First-principles data

TaNb2Cu6In3 [Cmmm]
functional: r²SCAN
cell volume per atom: 15.6 Å^3/atom

Au3N [Pm-3m]
functional: LDA
cell volume per atom: 19.0 Å^3/atom

Sc3MnIn2 [P4/mmm, #123]
functional: HSE
remark: doubtful
cell volume per atom: 21.8 Å^3/atom

ZnCd3Se4 [P-43m]
functional: MACE-MPA-0 (machine-learned potential)
cell volume per atom: 28.5 Å^3/atom

Si2CN4 [Aea2], +2.4% uniaxial strain along [100]
functional: r2SCAN+rVV10
cell volume per atom: 13.3 Å^3/atom

silicon phosphide [R-3m, #166], biaxially strained by +1% in the (0001) plane
functional: BLYP+D3
cell volume per atom: 22.3 Å^3/atom
measured: unstrained SiP (Cmc21): volume = 20.64 Å³/atom (293 K, diffraction)

ordered TaNbGe0.5Si0.5 [P4mm, #99]
functional: mBEEF
cell volume per atom: 16.3 Å^3/atom

AlSeCl [P-1, #2]
functional: MACE-MPA-0+D3(BJ) (machine-learned potential)
cell volume per atom: 26.4 Å^3/atom